Simulation summary

When BiCuAg (I4/mmm, tetragonal) (uniaxially strained by -1.2% along [100]) is calculated with SCAN+rVV10, the volume is 19.5 Å³/atom.
When Mg3Pb3Se5Te (P3m1) (on the lattice of Mg3Cd3Se5Te) is calculated with HLE16, the mean electron mass is 0.79 m_e.
We ran TASK on elpasolite YbNaCs₂Cl₆ and found that its mean electron mass is 1.54 m_e.
When rhombohedral barium titanate (R3m, rhombohedral) is calculated with SevenNet-l3i5 (machine-learned potential), the volume is 13.6 Å³/atom. In experiments on it, the volume is 12.84 Å³/atom (diffraction).